First-principles data

In the lab, unstrained Fe2O3 (hematite, R-3c) shows a density of 5.26 g/cm³ (specific gravity). GGA-PBEsol gives Fe₂O₃ (R3̄c, #167) (+3% biaxial strain in the (0001) plane) a lattice parameter a of 4.853 Å, a c lattice constant of 12.75 Å, a mass density of 6.117 g/cc, a mean NN distance of 1.894 Å, a smallest first-neighbour distance of iron of 1.894 Å and a largest Fe–ligand distance in the first coordination shell of 1.953 Å.
PBE+D3(BJ) predicts that InB₃N₃As (P3m1, #156) has a density of electronic states g(E) within roughly 0.2 eV on either side of the Fermi level of 0.146 states/eV per atom.
GFN1-xTB (tight binding) predicts that SnSi₅ (I4̄m2, #119) (remark: without LO-TO splitting) has an ω_max(Γ) of 455 cm^-1.
GGA-PBE predicts that AlGaLi₂O₄ (C2/m, #12) has a lattice parameter a of 9.783 Å, a b of 2.880 Å, a c lattice constant of 5.006 Å, a mass density of 4.170 g/cc, a mean NN distance of 1.989 Å and a β angle of the conventional unit cell of 99.66 °.
GGA-PBEsol predicts that Zn₃MgSe₂Te₂ (P3m1, #156) (+2.4% biaxial strain in the (0001) plane) has an out-of-plane strain normal to (0001) of -1.508 %.
Experimentally, unstrained MgO (rocksalt, Fm-3m) has a highest zone-centre phonon of 396.5 cm⁻¹ (single crystal, 295 K, infrared reflectance). r²SCAN gives wurtzite MgO (+2.4% uniaxial strain along [0001], other dimensions held) (remark: without LO-TO splitting) an ω_max(Γ) of 533 cm^-1.
As measured, WNiO4 (P2/c) has an ordered moment of 2.25 μB (for Ni, by neutron diffraction, on a single crystal). GGA-PBEsol predicts that wolframite WNiO₄ (+1.5% uniaxial strain along [001], other dimensions held) has a maximum atom-resolved spin moment of 1.547 μ_B, an energy relative to the unstrained structure of 2.100 meV atom⁻¹ and an applied uniaxial stress (σ > 0 for tension) of 4.861 GPa.
GGA-PBEsol predicts that Ca₂OF₂ (Cmmm, #65) (at 1.5 GPa) (remark: doubtful) has a hole effective mass mh* harmonically averaged over directions of 2.512 m0.
HSE06@PBE predicts that SrIn2P2 (P63/mmc) (+3% uniaxial strain along [0001], other dimensions held) has a theoretical lowest direct bandgap of 1.030 eV.
GGA-PBEsol predicts that NiTiSi₄ (P2/c, #13) (at 10 GPa) has a lattice parameter a of 5.557 Å, a b of 4.446 Å, a c lattice constant of 5.931 Å, a mass density of 4.973 g/cc, a mean NN distance of 2.417 Å and a smallest first-neighbour distance of titanium of 2.526 Å.
GGA-PBE gives GeHf₂N₄ (P2₁/m, #11) (remark: doubtful) an average electron effective mass of 0.45 m0.
GGA-PBEsol gives Zr₂HfBa₃O₉ (P4/mmm, #123) an average electron effective mass of 0.46 m0.
GGA-PBEsol predicts that Cd₂Hf (P6₃/mmc, #194) (+2% biaxial strain in the (0001) plane, other dimensions held) has a density of electronic states g(E) within roughly 0.4 eV on either side of the Fermi level of 0.970 states/eV per atom, an energy relative to the unstrained structure of 10.95 meV atom⁻¹ and an average in-plane stress (σxx + σyy)/2 (tensile > 0) of 4.349 GPa.
HSE predicts that YAlO3 (R-3c) (on the lattice of YCrO3) has a theoretical lowest direct bandgap of 6.313 eV.
GGA-PBE gives MoReO₅ (Cc, #9) (at 8 GPa) a largest Re–ligand distance in the first coordination shell of 2.038 Å and a volumetric strain of -4.958 %.
GGA-PBEsol predicts that InSc₃YN₅ (Cmmm, #65) has a volume of 12 Å^3/atom.